Calculated properties

crystal; symmetry; system; theory; result; experiment
YCo₃B₂; P6/mmm; -; DFT-r2SCAN; "largest local moment 0.62 Bohr magnetons; saturation magnetisation μ_0M_s 0.00 T; absolute DOS spin polarization at EF 0.00 %; magnetic energy difference ΔE = E_other − EFM (lowest-energy other order) -16 meV per magnetic atom"; -
MgHg₁₂; Im3̄; gap: HSE06, wavelength: 248, period: 100, width: 30, height: 150; Meep, on PBEsol; "extinction ratio of the wire grid at 248 nm 6.6 dB; wire-grid polarizer transmittance at 248 nm 37 %"; -
Ag₂GeS₃; Cmc2₁; -; DFT-r2SCAN; calculated band gap 0.92 eV; optical gap 2.04 eV (extrapolated as for an indirect gap, at an unstated temperature, by diffuse reflectance, on a polycrystalline sample)
CaCoIO₆; P312; -; Boltzmann equation in r2SCAN; "off-diagonal share of the lattice thermal conductivity at 300 K from r2SCAN Boltzmann transport 1.06 %; r2SCAN Boltzmann-transport lattice thermal conductivity anisotropy (highest/lowest direction) at 300 K 2.93; 300 K lattice thermal conductivity (LTC) in the lowest-κ direction from r2SCAN Boltzmann transport calculations 6.26 W/m·K; average phonon linewidth-to-frequency ratio at 300 K from the Boltzmann transport equation with r2SCAN 0.69 %; lattice thermal conductivity (κxx + κyy + κzz)/3 at 300 K (r2SCAN, BTE) 14.31 W/m·K; average lattice thermal conductivity at 300 K for a grain size of 20 nm (r2SCAN) 5.16 W/m·K"; -